Computed values

ordered K0.6Na0.4Br [I4/mmm]; GGA-PBE; computed bandgap energy: 4.00 eV
LaCrTeO6 [P-31c]; HSE03; computed bandgap energy: 3.84 eV
ScNiP [F-43m]; GGA-PBE; computed bandgap energy: 0.62 eV
30R-ZnS [R3m], started as R3m (form 1); PET-OMAD-S (machine-learned potential); cell volume per atom: 19.2 Å3/atom; vs lab value: ZnS (P63mc): volume 19.81 Å³/atom (diffraction)
Fe3Pd5 [Pmm2]; MACE-MPA-0 (machine-learned potential); shear modulus (VRH average): 54.93 GPa; isotropic Young's modulus in the Voigt–Reuss–Hill (VRH) scheme: 148.2 GPa
ZrGeCSi [P3m1]; GGA-PBEsol; ρ: 4.687 g/cm³; mean nearest-neighbour distance: 2.090 angstrom; cell parameter a: 3.796 angstrom; unit-cell edge length c: 5.789 angstrom; avg. NN distance at the Zr site (3 neighbors): 2.193 angstrom
elpasolite Cs2LiLuCl6; GGA-PBE; cell volume per atom: 29.1 Å3/atom
GeSiCSn [P3m1]; WC (remark: doubtful: it includes the strain energy of another functional's geometry); formation energy per atom: 0.51 eV per atom
Mg3CdZn2O6 [P3m1], +1% uniaxial strain along [11-20]; GGA-PBE; hole effective mass (harmonic mean over directions): 0.829 mₑ; strain energy per atom: 0.389 meV atom⁻¹; axial stress under uniaxial loading (tensile positive): 1.050 GPa
In4GaAlN6 [P3m1], +2% uniaxial strain along [11-20]; GGA-PBE; CBM effective mass: 0.07 mₑ
InAl6Sb5As2 [Imm2]; optB88-vdW; CBM effective mass: 0.11 mₑ
ordered Hf0.5Zr0.5N [P4/mmm], P4/mmm order with 22% unlike pairs; PET-OMat-S (machine-learned potential); B0: 246 GPa